Within PET-MAD-S 1.6 (machine-learned potential), a neutral Sn interstitial in PtNi2Sn4 [R-3m] (28-atom cell, from the pure elements) is found to have an E_f of 2.1 eV.
L12 VRh3 was studied in r2SCAN+D3(BJ), where its atomic volume equals 13 Å³/atom. As measured, it has a volume of 13.55 Å³/atom (diffraction).
Within DFT-PBEsol, a (010)-oriented surface of orthorhombic ruthenium iridium oxide (RuIrO4) [#65] (slab thickness = 9.5 Å) is found to have a N(E) within ~0.2 eV of E_F of 0.576 states/eV per atom.
A (11-20)-oriented surface of rhombohedral Sc4PtAu2Zn intermetallic [#166] (slab thickness = 4.7 Å) was studied in r2SCAN+SOC, where its WF equals 3.7 eV.
A (100) film of strontium platinum zinc germanide (SrPt2ZnGe) (thickness t ≈ 9 Å (ordered-cell indices), Ir substitution at the outermost Pt sites) was studied in DFT-PBEsol, where its nearest-neighbor distance averaged over all atoms equals 2.599 Å, its thickness t measured between outermost atomic centres equals 6.793 Å and its substituent–host NN distance in the slab equals 2.381 Å.
A (10-10)-oriented surface of trigonal Ba2MgSn6 intermetallic [#164] (slab thickness = 6.0 Å) was studied in DFT-HSE06, where its theoretical energy band gap equals 0.0 eV.
Within DFT-HSE06, orthorhombic Pd8AgZn2 intermetallic [#71] is found to have a theoretical energy band gap of 0.0 eV.
alpha-manganese molybdate was studied in r2SCAN+rVV10 (remark: not the ground state), where its largest local magnetic moment (spin contribution) equals 4.247 μ_B.
The (001) surface of TiBi4 [C2/c] (9.0 Å film) was studied in DFT-r2SCAN, where its surface formation energy equals 0.4 J/m².
Within DFT-r2SCAN, neutral antisite Ga on the Pt sublattice (next to 3 Ca, 2 Ga and 4 Sn) in monoclinic Ca2Pt2GaSn3 intermetallic [#8] (32-atom host supercell) is found to have an average outward breathing displacement of the defect's nearest neighbours of 0.069 Å and a displacement d_max of the most displaced host atom of 0.158 Å.
A sheet of monoclinic nickel copper sulfide (NiCuS4) [#15] (2L) was studied in r2SCAN+rVV10, where its nearest-neighbor distance averaged over all atoms equals 2.110 Å, its thickness t measured between outermost atomic centres equals 4.826 Å and its mean interlayer distance equals 3.304 Å.
Within rVV10, a sheet of Mg2MnCl6 [C2/m] (1 layer) is found to have an enthalpy of formation of -1.8 eV atom⁻¹.
A (11-20)-oriented surface of rhombohedral ruthenium thallium fluoride (RuTlF6) [#166] (slab thickness = 11.6 Å) was studied in DFT-HSE06, where its surface formation energy equals 0.1 J/m².
rhombohedral yttrium scandium indium nitride (YSc3In4N8) [#160] was studied in PET-OMAD-S (machine-learned potential), where its bulk elastic modulus equals 181 GPa.
Within DFT-PBEsol, Al-site Cd in cubic AlVO4 (aluminium vanadate) [#216] (1 out of 8) is found to have a substitution energy of 7.0 eV.
Within DFT-HSE06, a (11-20)-oriented surface of trigonal nickel gold tin antimonide (NiAuSnSb) [#156] (slab thickness = 6.2 Å) is found to have a N(E) within ~0.2 eV of E_F of 0.482 states/eV per atom.
Within r2SCAN+D3(BJ), In2Ga2Se3Te [Pm] is found to have an atomic volume of 28 Å³/atom.
Within HSE12, a neutral S monovacancy (site 1 of 2) in monoclinic Sn4AsSeS2 [#10] (32-atom host supercell) is found to have a N(E) within ~0.4 eV of E_F of 0.223 states/eV per atom.
The (001) surface of Ta4Nb [I4/m] (9.8 Å film) was studied in DFT-HSE06, where its theoretical energy band gap equals 0.0 eV.
Within HSEsol, Zn substituting for In in Hf3Rh2In3 [P31m] (1 in 18) is found to have a N(E) within ~0.4 eV of E_F of 0.342 states/eV per atom.
A (010)-oriented surface of orthorhombic In2S3 (indium(III) sulfide) [#70] (slab thickness = 5.4 Å) was studied in PET-OMAD-S (machine-learned potential), where its surface formation energy equals 0.2 J/m².
Within DFT-PBEsol, a neutral Hg monovacancy (site 1 of 3) in trigonal Hg3Zn5S6Se2 [#156] (48-atom host supercell) (remark: doubtful) is found to have a total spin magnetic moment of the cell of 0.178 μ_B and a largest local magnetic moment (spin contribution) of 0.022 μ_B.
Within rev-vdW-DF2, Te-site Sb (site 3 of 4) in trigonal NbMo2Se2Te4 [#156] (1 out of 16) (remark: doubtful: it includes the strain energy of another functional's geometry) is found to have a substitution energy of 1.1 eV.
Within DFT-r2SCAN, triclinic Al3GaPAs2Sb [#1] (remark: doubtful) is found to have an effective mass of electrons of 0.23 m_e.
Within DFT-HSE06, a (110) film of MgPdAuZn intermetallic (thickness ~13 Å, Cu replacing the outermost Au atoms) is found to have a WF of 4.2 eV.
Within HSEsol, tetragonal CaMgAu2 intermetallic [#123] is found to have a N(E) within ~0.4 eV of E_F of 0.343 states/eV per atom.
YZrCoNiAl [Pmm2] was studied in DFT-r2SCAN, where its N(E) within ~0.4 eV of E_F equals 0.878 states/eV per atom.
Within DFT-r2SCAN, a (100)-oriented surface of monoclinic CoGe2 (cobalt digermanide) [#12] (slab thickness = 3.6 Å) is found to have a nearest-neighbor distance averaged over all atoms of 2.319 Å, a geometric slab thickness excluding atomic radii of 1.781 Å and a shortest interatomic contact of 2.318 Å.
Within DFT-PBEsol, a (010)-oriented surface of monoclinic mercury indium lead chloride (HgIn2PbCl4) [#12] (slab thickness = 8.7 Å) is found to have a VBM depth below vacuum of 5.2 eV.
Within DFT-HSE06, Cr-site Pt (site 2 of 3) in trigonal Cr2Se3 (dichromium triselenide) [#163] (1 out of 16) is found to have a total spin magnetic moment of the cell of 46 μ_B and a largest local magnetic moment (spin contribution) of 3.242 μ_B.
Ta2NbAl2 [P4/mbm] was studied in r2SCAN+SOC, where its N(E) within ~0.2 eV of E_F equals 0.325 states/eV per atom.
A neutral Ti monovacancy in tetragonal MgTiCu4 intermetallic [#123] (24-atom host supercell) was studied in MS1, where its N(E) within ~0.4 eV of E_F equals 0.467 states/eV per atom, its spin polarisation near the Fermi level equals 9.48 % and its largest local magnetic moment (spin contribution) equals 0.747 μ_B.